{"compound": "monoclinic Ga2O7Si2", "space_group": "C2/m, No. 12", "system": "on the lattice of In2Si2O7", "method": "r2SCAN meta-GGA", "calculated minimum vertical band gap [eV]": 2.771}
{"compound": "2H-SZn", "system": "+0.75% uniaxial strain along [1-100]", "experimental value": "unstrained SZn (2H, P63mc): band gap = 3.91 eV (2 K, gap at Gamma)", "method": "HSE06 hybrid DFT", "calculated minimum vertical band gap [eV]": 3.280}
{"compound": "orthorhombic Ga2O5Si", "space_group": "Cmcm, No. 63", "method": "DFT (PBEsol)", "calculated minimum vertical band gap [eV]": 3.603}
{"compound": "rhombohedral LaO6Sc3", "space_group": "R-3, No. 148", "method": "PBEsol0+SOC", "calculated minimum vertical band gap [eV]": 6.448}
{"compound": "cubic CaO3Si perovskite", "space_group": "Pm-3m, No. 221", "system": "+1.5% biaxial strain in the (110) plane", "method": "r2SCAN meta-GGA", "calculated minimum vertical band gap [eV]": 5.468}
{"compound": "BaMg2O3", "space_group": "Immm", "method": "revTPSS", "calculated minimum vertical band gap [eV]": 3.437}
{"compound": "delafossite AgAlO2", "space_group": "R-3m, No. 166", "method": "mBJ", "calculated minimum vertical band gap [eV]": 4.164}
{"compound": "rhombohedral Ga2Mg3O6", "space_group": "R3m, No. 160", "method": "GW (G₀W₀@HSE06)", "calculated minimum vertical band gap [eV]": 5.193}
{"compound": "bixbyite In2O3", "system": "+1.5% biaxial strain in the (111) plane", "experimental value": "unstrained In2O3 (cubic, Ia-3): band gap = 2.8 eV", "method": "r2SCAN+D3(BJ)", "calculated minimum vertical band gap [eV]": 1.557}
{"compound": "tetragonal Cs2GeTe4Zn", "space_group": "I-42m, No. 121", "method": "evGW0@PBEsol", "calculated minimum vertical band gap [eV]": 2.397}
{"compound": "rhombohedral Pb4SSe2Te", "space_group": "R3m, No. 160", "method": "DD-r2SCANH", "calculated minimum vertical band gap [eV]": 0.969}
{"compound": "orthorhombic AlAsB2P2", "space_group": "Imm2, No. 44", "system": "+1% biaxial strain in the (100) plane, other dimensions held", "method": "rSCAN", "calculated minimum vertical band gap [eV]": 0.473}
{"compound": "orthorhombic Al5As5InP", "space_group": "Pmm2, No. 25", "method": "HSE06 hybrid DFT", "calculated minimum vertical band gap [eV]": 2.076}
{"compound": "orthorhombic HfS4Sr2", "space_group": "Pbam, No. 55", "method": "HSE06 hybrid DFT", "calculated minimum vertical band gap [eV]": 2.434}
{"compound": "monoclinic AlGaS3", "space_group": "Cc, No. 9", "system": "+1.5% uniaxial strain along [001], other dimensions held", "method": "LDA+SOC", "calculated minimum vertical band gap [eV]": 1.993}
{"compound": "hexagonal HLaS", "space_group": "P63/mmc, No. 194", "method": "rev-vdW-DF2+U", "calculated minimum vertical band gap [eV]": 2.218}
{"compound": "rhombohedral Cd4S4SeZn", "space_group": "R3m, No. 160", "system": "+1.2% biaxial strain in the (0001) plane", "method": "HSE06 hybrid DFT", "calculated minimum vertical band gap [eV]": 2.079}
{"compound": "wolframite-type O4ScTa", "system": "+2% uniaxial strain along [100]", "method": "revPBE0+SOC", "calculated minimum vertical band gap [eV]": 6.585}
{"compound": "rock salt PbSe", "space_group": "Fm-3m, No. 225", "system": "-1% biaxial strain in the (110) plane", "experimental value": "unstrained PbSe (rocksalt, Fm-3m): smallest direct gap = 0.29 eV (300 K)", "method": "r2SCAN+rVV10", "calculated minimum vertical band gap [eV]": 0.505}
{"compound": "rhombohedral AlN2Sc", "space_group": "R3m, No. 160", "system": "+1% biaxial strain in the (0001) plane", "method": "WC", "calculated minimum vertical band gap [eV]": 3.018}
{"compound": "orthorhombic Cd2PbS2Te", "space_group": "Imm2, No. 44", "method": "HISS", "calculated minimum vertical band gap [eV]": 2.352, "hole effective mass m_h* harmonically averaged over directions [m₀]": 0.751, "isotropic shear modulus μ (Hill approximation) [GPa]": 9.66, "isotropic Young's modulus in the Voigt–Reuss–Hill (VRH) scheme [GPa]": 26.45, "Poisson's ratio (Hill)": 0.369, "speed of sound (longitudinal, polycrystalline) [km/s]": 2.841}
{"compound": "monoclinic Cs2HgPo2", "space_group": "C2/m, No. 12", "system": "+1% uniaxial strain along [001]", "method": "HSE06 hybrid DFT", "calculated minimum vertical band gap [eV]": 1.834}
{"compound": "tetragonal Al2As3In2P", "space_group": "P-4m2, No. 115", "system": "on the lattice of In2Al2PSb3", "method": "GW (G₀W₀@r2SCAN)", "calculated minimum vertical band gap [eV]": 0.434}
{"compound": "rhombohedral GaInO6Zn3", "space_group": "R3m, No. 160", "method": "DFT-LDA", "calculated minimum vertical band gap [eV]": 1.270}
{"compound": "BiOF", "space_group": "R-3m", "system": "on the lattice of ErOF", "experimental value": "unstrained BiOF (P4/nmm): band gap = 3.93 eV (powder, diffuse reflectance)", "method": "r2SCAN0", "calculated minimum vertical band gap [eV]": 5.426}
{"compound": "zinc blende AlSb", "system": "+1.5% biaxial strain in the (110) plane, other dimensions held", "experimental value": "unstrained AlSb (F-43m): smallest direct gap = 2.3 eV", "method": "HSE06 hybrid DFT", "calculated minimum vertical band gap [eV]": 1.909}
{"compound": "rhombohedral BeSeTeZn", "space_group": "R3m, No. 160", "system": "+4.5% uniaxial strain along [1-100], other dimensions held", "method": "r2SCAN meta-GGA", "calculated minimum vertical band gap [eV]": 1.625}
{"compound": "rhombohedral K2Li2P2Sr", "space_group": "R-3m, No. 166", "method": "revPBE0", "calculated minimum vertical band gap [eV]": 0.171}
{"compound": "tetragonal Al5As3N2", "space_group": "I-4m2, No. 119", "method": "DFT (PBEsol)", "calculated minimum vertical band gap [eV]": 1.229}
{"compound": "hexagonal AsCuSr", "space_group": "P63/mmc, No. 194", "method": "HISS", "calculated minimum vertical band gap [eV]": 1.299}
{"compound": "rhombohedral CdCl6KRbSn", "space_group": "R3, No. 146", "method": "DD-r2SCANH", "calculated minimum vertical band gap [eV]": 4.896}
{"compound": "rhombohedral Nb2O8Pb3", "space_group": "R-3m, No. 166", "method": "DD-RSH-CAM", "calculated minimum vertical band gap [eV]": 5.093}